Q: What does DFT (PBEsol) give for a (11-20) slab of rhombohedral lanthanum gallate (R-3c, rhombohedral) (5.5 Å film)?
A: The electron affinity is 3.01 eV.

Q: What does optB88-vdW give for a (10-10) slab of C1 N2 Zr3 (P-3m1, trigonal) (8.5 Å film) (remark: doubtful: it includes the strain energy of another functional's geometry)?
A: The E_surf is 3.00 J m-2.

Task: estimate the DFT (PBE) result for Au1 Cu1 In8 (C222, orthorhombic).
Answer: electronic density of states near the Fermi level (within about 0.2 eV) 0.384 states/eV per atom

Task: estimate the TPSS result for Hf1 Si4 Ti1 Zr2 (Pm, monoclinic).
Answer: electronic density of states near the Fermi level (within about 0.4 eV) 0.341 states/eV per atom

Task: estimate the TPSS result for Ti-site In in N2 Sc1 Ti1 (Pmmn, orthorhombic) (1 in 8) (remark: doubtful: it includes the strain energy of another functional's geometry).
Answer: ΔE_sub 5.11 eV

Q: What does r2SCAN meta-GGA give for a slab cut parallel to the (10-10) plane of ZnSe (zinc selenide) (about 10 Å thick)?
A: The ionization energy is 5.98 eV.

Task: estimate the r2SCAN meta-GGA result for Nb1 Ru4 Ta1 Ti2 (P4/mmm, tetragonal).
Answer: electronic density of states near the Fermi level (within about 0.4 eV) 0.715 states/eV per atom

Task: estimate the DFT (PBE) result for W2MoSi6 (C2/m).
Answer: average volume per atom 13.6 Å³/atom

Task: estimate the r²SCAN+rVV10 result for ZnInGaTe4 (I-4).
Answer: mh* (harmonic average over directions) 0.240 m₀

Q: What does MACE-MPA-0 (machine-learned potential) give for NbWGeSi3 (Amm2)?
A: The lowest Γ-point phonon frequency excluding acoustic modes (imaginary reported as negative) is 135.6 cm⁻¹.

Task: estimate the PBE+D3(BJ) result for a 2D sheet of Janus SnSSe (P3m1, trigonal) (4 layers).
Answer: mh* (harmonic average over directions) 0.424 m₀

Task: estimate the DFT (PBEsol) result for neutral Nb on the Ta site (site 1 of 2) in N4 Nb1 Ta3 (Cmm2, orthorhombic) (32-atom cell, from the pure elements) (remark: doubtful: it includes the strain energy of another functional's geometry).
Answer: ΔEf -0.04 eV

Q: What does r2SCAN meta-GGA give for In-site Ce in corundum-type indium oxide (1 in 12) (remark: doubtful: the moment doesn't fit the electron count, so bands are partly filled on this k-mesh)?
A: The total spin moment ms of the cell is 0.698 μB and the largest local spin magnetic moment μ_spin is 0.669 μB.

Q: What does r2SCAN meta-GGA give for ilmenite CdTiO3 (R-3)?
A: The computed band gap is 3.48 eV.
As measured, CdTiO3 (R-3) has a band gap of 3.98 eV (film, 125.07 nm, UV-Vis transmission).

Task: estimate the DFT (PBE) result for Ge2 Pb1 (P-6m2, hexagonal).
Answer: formation energy 0.24 eV per atom

Task: estimate the DFT-LDA result for a 2D sheet of Mo1 Se10 Sn2 Ti2 (C2, monoclinic) (2 layers) (remark: doubtful: the cells may differ in a second way, such as a distortion that only some of them made, so their differences needn't come from the stated change).
Answer: workfunction 5.57 eV